r²SCAN predicts that orthorhombic MoNi₆Rh in Fmmm, orthorhombic has an atomic volume of 11.5 Å³ per atom.

r²SCAN gives hexagonal LaGa₂ in P6/mmm, hexagonal an atomic volume of 23.9 Å³ per atom. When it is measured, the volume is 23.72 Å³/atom (293 K, diffraction).

r2SCAN+rVV10 gives Na2TlRuCl8 in P2/m an atomic volume of 24.1 Å³ per atom.

r2SCAN+rVV10 predicts that hexagonal Na₆ZnTe₄ in P6₃mc, hexagonal has an atomic volume of 29.4 Å³ per atom.

r²SCAN predicts that BaMg6Au3 in P21/m has an atomic volume of 23.5 Å³ per atom.

r²SCAN gives Na2InBS4 in I-4 an atomic volume of 21.5 Å³ per atom.

r2SCAN+rVV10 gives orthorhombic Rb₃CuBr₅ in Ibam, orthorhombic an atomic volume of 33.7 Å³ per atom.

r²SCAN gives tetragonal Ni₅B₂P in I4/mcm, tetragonal an atomic volume of 9.2 Å³ per atom.

r²SCAN predicts that NbV3C2 in Imma has an atomic volume of 11.9 Å³ per atom.

r²SCAN predicts that tetragonal Sr₂Cu₄AgGe₃ in P4̄m2, tetragonal has an atomic volume of 18.7 Å³ per atom.

r2SCAN+U gives monoclinic Rb₂UCl₅F in Cm, monoclinic an atomic volume of 31.5 Å³ per atom.

r²SCAN gives tetragonal NaCu₂AmF₈ in I422, tetragonal an atomic volume of 12.8 Å³ per atom.

r²SCAN gives monoclinic K₂Na₂Sm₄Ta₂O₁₃ in C2/c, monoclinic an atomic volume of 15.0 Å³ per atom. In experiments on it, the volume is 15.02 Å³/atom (294 K, diffraction).

r²SCAN gives monoclinic Sc₃Ru₂Si₄ in C2/m, monoclinic an atomic volume of 16.5 Å³ per atom.

r²SCAN gives Hf3Cu4Ga2 in C2/m an atomic volume of 15.7 Å³ per atom.

r2SCAN+rVV10 gives Rb2NaSbCl6 in P21/c an atomic volume of 29.1 Å³ per atom.

r2SCAN+rVV10 gives NaBa2AcSe4 in P2/m an atomic volume of 33.1 Å³ per atom.

r²SCAN predicts that CrCo2Pd6 in Fmmm has an atomic volume of 14.1 Å³ per atom.

r²SCAN gives orthorhombic Ag₆Zn₅Ga in Cmmm, orthorhombic an atomic volume of 15.7 Å³ per atom.

r²SCAN predicts that SrPt3Al9 in R32 has an atomic volume of 18.1 Å³ per atom.

r²SCAN predicts that tetragonal PaFeAsN in P4/nmm, tetragonal has an atomic volume of 15.8 Å³ per atom.

r2SCAN+rVV10 gives P2Br4 in P-1 an atomic volume of 30.6 Å³ per atom.

r2SCAN+rVV10 gives monoclinic RbKTeSe₄ in Cm, monoclinic an atomic volume of 30.8 Å³ per atom.

r²SCAN predicts that orthorhombic Ce₂Ir₃Ge₅ in Ibam, orthorhombic has an atomic volume of 18.5 Å³ per atom.